Calculated properties

r2SCAN predicts that ordered Mg$_{0.5}$Zn$_{0.5}$S in I$\bar{4}$2d has a ρ$_{calc}$ of 3.03 g/cc, an energy relative to competing phases of 27 meV atom⁻¹ and an E$_{coh}$ per atom of 3.58 eV/atom. r²SCAN+U gives VO in P63/mmc (temperature: 300) (remark: without scattering by spins) a lattice thermal conductivity along the most conductive direction at 300 K (BTE, r2SCAN+U) of 60.75 W m-1 K-1, a κ$_{l}$,avg (300 K, isotopically pure, BTE, r²SCAN+U) of 57.44 W m-1 K-1, an a-axis lattice thermal conductivity κ$_{lat}$ at 300 K (r2SCAN+U, phonon BTE) of 55.74 W m-1 K-1, a lattice thermal conductivity along the b axis at 300 K (BTE, r2SCAN+U) of 55.74 W m-1 K-1 and a lattice thermal conductivity along the c axis at 300 K (BTE, r2SCAN+U) of 60.75 W m-1 K-1. r2SCAN predicts that Y$_{4}$CdMo$_{3}$O$_{16}$ in P2/c has a compression modulus of 99 GPa. r²SCAN+rVV10 predicts that the (100) face of LiAgGa$_{2}$S$_{4}$ in I$\bar{4}$ has a specific surface energy of 0.82 J m-2. r²SCAN, quasi-harmonic to first order predicts that calcium orthoborate in Pnnm has a direction-averaged linear expansion coefficient α$_{L}$(300 K) computed with the r2SCAN functional of 8.4 ppm/°C, a mean α$_{L}$ (r²SCAN, 300–1000 K) of 9.8 ppm/°C, a r2SCAN Grüneisen parameter γ at 300 K of 1.10 and a constant-volume thermal pressure coefficient at 300 K from the r2SCAN functional of 2.46 MPa/K. r2SCAN predicts that TiTaRu$_{4}$AlSi in P4/mmm (temperature: 300) has a four-phonon scattering fraction for heat-carrying modes at 300 K from the Boltzmann transport equation with r2SCAN of 2.8 % and a phonon mean free path at which the normalized cumulative κ$_{L}$ reaches 0.5 (BTE with r2SCAN, T = 300 K) of 39.6 nm. r2SCAN gives bismuth pyrotitanate in Cc a magnetic moment per atom of 0.00 Bohr magnetons per atom. r2SCAN gives BiSb$_{3}$ in P2$_{1}$/m a ρ$_{calc}$ of 7.18 g/cc, an energy relative to competing phases of 14 meV atom⁻¹, an E$_{coh}$ per atom of 2.47 eV/atom and a DOS(E$_{F}$) of 0.077 per eV per atom. HSE06 predicts that chalcopyrite-type zinc silicon phosphide has a smallest vertical energy difference, up to 5 eV, between the electron band and the next band near the conduction band edge in HSE06 of 0.44 eV. r²SCAN+rVV10 gives W4B4Se11S in P-3m1 a calculated band gap of 1.25 eV. r2SCAN predicts that ScTiN$_{2}$ in I4$_{1}$/amd (spin-orbit: if heavy) has a r2SCAN resistivity of a square wire of width 8 nm at 300 K, including any spin-orbit correction of 29.8 μΩ·cm. r2SCAN gives HgAsP in R3m a r2SCAN high-frequency relative permittivity of 13.04. r2SCAN gives CsInSb$_{4}$ in I$\bar{4}$m2 a magnetic moment per atom of 0.00 Bohr magnetons per atom. r²SCAN+rVV10 predicts that Ni2RhIr2 in Cmcm has a G-modulus of 153 GPa and an elastic modulus of 395 GPa. r²SCAN+rVV10 gives the (100) face of radium telluride in Fm$\bar{3}$m an IP of 4.44 eV. r2SCAN predicts that Tc$_{3}$Ni in I4/mmm has a formation enthalpy of 0.02 eV/atom. DD-RSH-CAM with spin-orbit coupling gives ZnBe2O3 in I-4m2 a calculated band gap of 6.88 eV. r2SCAN gives TiNi7BeGa3 in P2/m a formation enthalpy of -0.33 eV/atom. Boltzmann equation in the hybrid HSE06 predicts that LaOS in Cmce (temperature: 300) has a κ$_{l}$,avg (HSE06, T = 300 K) of 5.8 W m-1 K-1, a lattice contribution to the thermal conductivity at 300 K, minimized over direction (Boltzmann equation, HSE06 hybrid functional) of 3.73 W m-1 K-1, a ratio of κ$_{L}$ along the most conductive direction to that along the least conductive at 300 K (Boltzmann transport, HSE06) of 1.84, an average fractional linewidth Γ/ω at T = 300 K from the HSE06 phonon BTE of 2.06 % and a HSE06 BTE fraction of phonon thermal conductivity arising from intermode tunneling at 300 K of 4.64 %. HSE06 gives CuTeSeI in P21/c a calculated band gap of 1.78 eV. r²SCAN+rVV10 predicts that KTiO(NO$_{3}$)$_{3}$ in P2$_{1}$ (remark: without LO-TO splitting) has a top zone-centre optical mode of 1609 cm⁻¹. r2SCAN predicts that potassium tungsten molybdenum telluride (KWMo2Te3) in No. 11 has an average volume per atom of 27.5 Å3/atom. Experimentally, MgSe (Fm-3m) has a bulk modulus of 62.8 GPa (powder, energy-dispersive X-ray diffraction under pressure). r²SCAN+rVV10 predicts that NiAs-type magnesium selenide has a compression modulus of 68 GPa. r²SCAN+rVV10 predicts that HfZr2Se6 in P-31m has a compression modulus of 35 GPa.